DFT results

r2SCAN meta-GGA predicts that CsYNiF₆ [Imma] has a max. atomic spin moment ms of 1.760 Bohr magnetons.
In the lab, unstrained CuRh2O4 (tetragonally distorted spinel, I41/amd) shows an ordered moment of 0.56 μB (powder, for Cu, 4 K, neutron scattering). GGA-PBE gives cubic CuRh₂O₄ ([110] axis strained uniaxially by +1.5%) a max. atomic spin moment ms of 0.248 Bohr magnetons.
GGA-PBE gives CrNbF₆ [I4/mmm] a max. atomic spin moment ms of 3.628 Bohr magnetons.
DFT-LDA predicts that BaCo₂AsPO₈ [R3] (ε_biax = -3% in the (0001) plane, all other strains zero) has a max. atomic spin moment ms of 2.539 Bohr magnetons.
GGA-PBEsol gives FeNiO₂ [C2/m] ([010] axis strained by +1%, remaining dimensions unchanged) a max. atomic spin moment ms of 3.324 Bohr magnetons, a strain energy per atom of 0.641 meV atom⁻¹ and a uniaxial stress σ (positive in tension) of 2.344 GPa.
As measured, unstrained NaMnO2 (C2/m) has an ordered moment of 2.92 μB (for Mn, neutron powder diffraction). PBE+U predicts that NaMnO₂ (sodium manganese(III) oxide) [C2/m] (at the lattice parameters of NaNiO₂) has a max. atomic spin moment ms of 3.775 Bohr magnetons.
DFT-LDA gives CdPb₃Cu₂O₆ [P4mm] (remark: doubtful) a max. atomic spin moment ms of 0.001 Bohr magnetons.
As measured, unstrained K2NiF4 (K2NiF4 type, I4/mmm) has an ordered moment of 2 μB (for Ni). vdW-DF-cx gives K2NiF4 [I4/mmm] (-1.2% biaxial strain in the (001) plane) a max. atomic spin moment ms of 1.683 Bohr magnetons.